DFT results

compound, symmetry, system, measured, method, remark, result
cubic LaFe3O4, Pm-3n, at the lattice parameters of LaAg3O4, -, r2SCAN meta-GGA, "doubtful: the run may have ended in a false, metastable or unconverged electronic or spin state", DOS within ~0.4 eV of EF 0.691 states/eV per atom; near-EF spin polarization -95.96 %; largest on-site spin moment 3.498 Bohr magnetons
hexagonal TaRu2, P6422, at 2 GPa, -, DFT (PBEsol), -, DOS within ~0.2 eV of EF 1.167 states/eV per atom
orthorhombic ordered Mg0.4Cd0.4Zn0.2Se, Imm2, -, -, DFT (PBEsol), -, bulk elastic modulus 53 GPa
Ti3AlTe6, R-3, -, -, r2SCAN+rVV10, -, DOS within ~0.2 eV of EF 0.836 states/eV per atom
SnFI, Pnma, -, -, HSE06 hybrid DFT, -, computed E_gap 2.94 eV
tetragonal Zr5S4, I4/m, at 20 GPa, -, r2SCAN meta-GGA, -, DOS within ~0.2 eV of EF 0.476 states/eV per atom
tetragonal ordered Mg0.5Cd0.5Te, P-4m2, -, -, DFT (PBEsol), -, elastic stiffness coefficient c33 48.67 GPa; elastic stiffness coefficient c44 17.71 GPa; Hill-averaged Poisson ratio 0.352; vL (polycrystal) 3.408 km s⁻¹; polycrystalline transverse sound velocity 1.628 km s⁻¹; elastic Debye temperature θD 169.0 K
tetragonal Ba2TlNbO6, I4/m, -, -, DFT (PBEsol), -, formation enthalpy -2.49 eV atom⁻¹
orthorhombic iron monoboride, Pnma, "spin spiral, turn angle 90°", "FeB (FeB type, Pnma): saturation moment per atom 0.56 μB (bulk magnetic measurements)", DFT (PBEsol), -, net magnetic moment μ 0.00 μB/atom
Ti2ReSSe5, Cm, -, -, r2SCAN+D3(BJ), -, computed E_gap 0.00 eV
orthorhombic aluminum selenide, Pna21, "+1.6% [100] uniaxial strain, lateral dimensions fixed", "unstrained Al2Se3 (wurtzite, P63mc): band gap 3.1 eV (298 K)", GW (G0W0 from r2SCAN), -, computed smallest direct gap 2.005 eV
cubic CoCu3, Pm-3m, -, -, PET-OMat-S (machine-learned potential), -, formation enthalpy 0.18 eV atom⁻¹
trigonal Cd3HfRh8, P3m1, -, -, BLYP, -, volume 17.3 A^3/atom
monoclinic C8H18N2Se4, C2/m, -, -, rVV10, -, volume 11.7 A^3/atom
rhombohedral Cd4Mg3S2Se5, R3m, (11-20)-plane biaxial strain: -1.2%, -, HSE06 hybrid DFT, -, computed smallest direct gap 1.262 eV; total energy per atom referenced to zero strain 2.826 meV atom⁻¹; avg. in-plane stress (+ = tension) -1.673 GPa
tetragonal MgSc3Ni2, P4/mmm, -, -, DFT-LDA, -, DOS within ~0.2 eV of EF 0.814 states/eV per atom
K3AuSn4, Pmmn, at 3 GPa, -, HSE06 hybrid DFT, -, volume 32.2 A^3/atom
monoclinic HgPbSSe, P2/m, at 1.5 GPa, -, DFT (PBEsol), doubtful: the reference from which the result counts may be unsound, ΔV/V0 -29.52 %
tetragonal SrMg4Ge3, P4/mmm, -, -, DFT (PBEsol), -, DOS within ~0.2 eV of EF 0.197 states/eV per atom; Voigt–Reuss–Hill shear modulus 37.10 GPa; Hill-averaged Young's modulus 89.56 GPa; elastic stiffness coefficient c11 101.8 GPa; elastic stiffness coefficient c12 20.96 GPa; elastic stiffness coefficient c13 28.52 GPa
tetragonal TaPt2Ni, I-4m2, -, -, MACE-MPA-0 (machine-learned potential), without LO-TO splitting, highest Γ-point phonon frequency 164 1/cm
CePt, Cmcm, +3.6% uniaxial strain along [100], unstrained CePt (Cmcm): volume 23.78 Å³/atom (diffraction), PET-OMat-S (machine-learned potential), -, volume 23.8 A^3/atom
monoclinic CoPtCu5, Cm, (001)-plane biaxial strain: +1%, -, DFT (PBEsol), -, net magnetic moment μ 0.24 μB/atom
rhombohedral KSmO2, R-3m, uniaxially strained by +1.5% along [11-20], -, CHGNet 0.3.0 (machine-learned potential), -, volume 17.7 A^3/atom
orthorhombic Fe5Ir, Cmmm, -, -, DFT-LDA, -, DOS within ~0.2 eV of EF 0.967 states/eV per atom; near-EF spin polarization 19.98 %; largest on-site spin moment 2.470 Bohr magnetons
orthorhombic Cd3Be2Te5, Imm2, -, -, DFT (PBEsol), -, formation enthalpy -0.33 eV atom⁻¹
TiWN, P4/nmm, -, -, r2SCAN meta-GGA, -, volume 11.9 A^3/atom
trigonal Ba6SbP5, P31m, -, -, HSE06 hybrid DFT, -, formation enthalpy -1.13 eV atom⁻¹
hexagonal SrIr3In2, P6/mmm, -, -, r2SCAN meta-GGA, -, volume 20.3 A^3/atom
tetragonal Ta8In, I4/mmm, -, -, AM05, -, DOS within ~0.2 eV of EF 1.040 states/eV per atom
Y4SeTe5, C2/m, on the lattice of Y4STe5, -, HISS, doubtful, computed E_gap 0.45 eV
rhombohedral InB4N2Sb3, R3m, -, -, rev-vdW-DF2, -, DOS within ~0.2 eV of EF 0.175 states/eV per atom
monoclinic Li2Ga2SiS6, Cc, at the lattice parameters of Li2In2SiS6, -, RS-DDH, -, computed smallest direct gap 4.120 eV